Simulation summary

## Cs1 Na2 Sb1 (space group Fm-3m, #225)
DFT-r2SCAN results
enthalpy of formation: -0.5 eV per atom

## Pd1 Rh1 Y1 Zn1 (space group F-43m, #216)
DFT-PBEsol results
enthalpy of formation: -0.7 eV per atom

## Ca1 In1 Li1 Zr1 (space group F-43m, #216)
BEEF-vdW results
average volume per atom: 24 Å³ per atom

## dimanganese phosphide (Mn2P) (space group P4/nmm, #129)
DFT-HSE06 results
remark: not the ground state
electronic DOS in a window of about ±0.2 eV centered on the Fermi energy: 0.221 states/eV per atom
spin polarization near the Fermi level: -18.67 %
largest on-site spin moment: 4.402 Bohr magnetons
experiment: Mn2P (P-62m): ordered moment 0.84 μB (powder, for Mn, neutron diffraction)